Within HSEsol, Ca2ZnN2 (space group I4/mmm) (at 16 GPa) is found to have a calculated band gap of 1.22 eV. Experimentally, Ca2ZnN2 (crystalline Ca2ZnN2, I4/mmm) at ambient pressure has a band gap of 1.6 eV (powder).

antifluorite dilithium sulfide was studied in r2SCAN+D3(BJ), where its hole mass (harmonic mean over directions) equals 0.736 m_e.

Within PBEsol, Cd2CaAs2 (space group P-3m1, #164) is found to have a shear modulus (Hill average) of 31.91 GPa, a Young's modulus (Hill average) of 80.48 GPa, an elastic constant C11 of 110.0 GPa, an elastic constant C12 of 39.74 GPa and an elastic constant C13 of 30.82 GPa.

W (space group Im-3m) was studied in PBEsol, where its Poisson's ratio (Hill average) equals 0.307, its longitudinal speed of sound in a polycrystal equals 5.181 km/s, its transverse speed of sound in a polycrystal equals 2.736 km/s and its elastic Debye temperature equals 363.9 K. Experiment gives W (Im-3m) a Poisson's ratio of 0.28 (bulk), a longitudinal speed of sound of 5174 m/s, or 5.174 km/s, a transverse speed of sound of 2.887 km/s (293 K, annealed) and a Debye temperature of 383 K (calorimetric, low-temperature limit).

Within LDA, M'-yttrium orthotantalate is found to have a calculated band gap of 3.98 eV. Experimentally, it has an optical gap of 5.1 eV (at an unstated temperature, from absorption and luminescence, on a powder).

CoZrSb (space group F-43m, #216) (on the lattice of TiCoSb) was studied in PBEsol, where its net magnetic moment equals 0.00 μB per atom.

Within r2SCAN, Be (beryllium) (space group P6_3/mmc, #194) (at 5 GPa) is found to have a density of states within about 0.2 eV of the Fermi level of 0.054 states/eV per atom, a Drude plasma energy (mean over directions) of 5.963 eV, a Drude plasma energy (in the basal plane) of 6.407 eV, a Drude plasma energy (along c) of 4.955 eV, a resistivity times mean free path, ρλ (mean over directions) of 18.89 10⁻¹⁶ Ω m² and a resistivity times mean free path, ρλ (in the basal plane) of 16.73 10⁻¹⁶ Ω m².

TaWC2 (space group Pmm2, #25) was studied in PBEsol, where its volume equals 10.8 Å³ per atom.

Within PBEsol, beta-trilithium nitride (-3% uniaxial strain along [1-100]) is found to have a lattice constant a of 3.454 Å, a lattice constant c of 6.283 Å, a density of 1.747 g/cm³, a mean distance to the nearest neighbour of 2.021 Å, a shortest distance from N to its first shell of neighbours of 1.983 Å and a longest distance from N to its first shell of neighbours of 2.328 Å. In the lab, unstrained Li3N (P6/mmm) shows a density of 1.28 g/cm³. In the lab, unstrained Li3N (P63/mmc) shows a = 3.552, c = 6.31 Å (experimental value quoted from Beister et al. 1988).

Zn2MgO3 (space group I-4m2, #119) (+1.5% uniaxial strain along [001]) was studied in RPBE+D3, where its hole mass (harmonic mean over directions) equals 0.712 m_e.

H2CdO2 (space group P-3m1) was studied in GW (G₀W₀@PBE), where its calculated band gap equals 3.34 eV. When H2CdO2 (P-3m1) is measured, the band gap is 4.45 eV (nanostructure, 40 nm, optical absorption).

Within PBEsol, calcite lutetium orthoborate (space group R-3c, #167) is found to have a hole mass (harmonic mean over directions) of 1.263 m_e, a shear modulus (Hill average) of 66.10 GPa, a Young's modulus (Hill average) of 173.7 GPa, an elastic constant C11 of 294.8 GPa and an elastic constant C12 of 126.8 GPa.

beta-cristobalite silicon(IV) oxide (space group I-42d, #122) was studied in PET-MAD-S 1.6 (machine-learned potential), where its mean lattice thermal conductivity at 300 K equals 13.95 W/(m K), its lattice thermal conductivity across the c axis at 300 K equals 14.71 W/(m K), its lattice thermal conductivity along the c axis at 300 K equals 12.43 W/(m K) and its mean lattice thermal conductivity at 300 K with a single isotope of each element equals 13.98 W/(m K). In experiments on SiO2 (amorphous, vitreous silica), the thermal conductivity is 1.4 W/(m K) (298 K). In experiments on SiO2 (phase not stated), the thermal conductivity is 10.7 W/(m K) (along c, crystalline). In experiments on SiO2 (quartz, P3121), the thermal conductivity is 6.69 W/(m K) (single crystal, in the basal plane, 273 to 290 K).

Ti2MoN3 (space group I4/mmm, #139) (on the lattice of ZrTi2N3) was studied in PBE, where its density of states within about 0.2 eV of the Fermi level equals 0.561 states/eV per atom.

Within PBEsol, Ru2GeSi (space group P4/mmm, #123) is found to have a lattice constant a of 2.952 Å, a lattice constant c of 5.929 Å, a density of 9.734 g/cm³ and a mean distance to the nearest neighbour of 2.546 Å.

Within r2SCAN, AlBP2 (space group P3m1) (+1.5% uniaxial strain along [1-100]) is found to have an energy relative to the unstrained cell of 2.067 meV/atom and a uniaxial stress, positive in tension of 2.785 GPa.

Within PBEsol+D3, hexagonal lanthanum oxysulphide (at 16 GPa) is found to have a calculated smallest direct gap of 3.449 eV.

ZnCdS2 (space group R3m, #160) was studied in PET-MAD-S 1.6 (machine-learned potential), where its formation energy equals -0.89 eV per atom.

In2Au (space group Fm-3m, #225) (-3% biaxial strain in the (001) plane) was studied in PBEsol, where its volume equals 22.7 Å³ per atom. When unstrained In2Au (Fm-3m) is measured, the volume is 22.91 Å³/atom (diffraction).

Within PET-OMAD-S (machine-learned potential), fergusonite LaNbO4 (space group C2/c) (at 4 GPa) is found to have a bulk modulus of 116 GPa. Experiment gives LaNbO4 (C2/c) at ambient pressure a bulk modulus of 111 GPa.

Al2AsP (space group P-4m2, #115) (1 + 1 superlattice) was studied in GW (G₀W₀@PBE), where its calculated band gap equals 1.94 eV.

WTiN (space group I4_1md, #109) was studied in PET-OMat-S (machine-learned potential), where its formation energy equals -0.75 eV per atom.

Within PBE0, Cu2O (space group Pn-3m) (-1.5% biaxial strain in the (001) plane, other dimensions held) is found to have a calculated smallest direct gap of 2.793 eV. Experiment gives unstrained Cu2O (Pn-3m) a band gap of 2.2 eV (0 K).

In3TiN4 (space group Pm-3m, #221) was studied in PBEsol, where its Poisson's ratio (Hill average) equals 0.293, its longitudinal speed of sound in a polycrystal equals 6.357 km/s, its transverse speed of sound in a polycrystal equals 3.441 km/s and its elastic Debye temperature equals 499.8 K.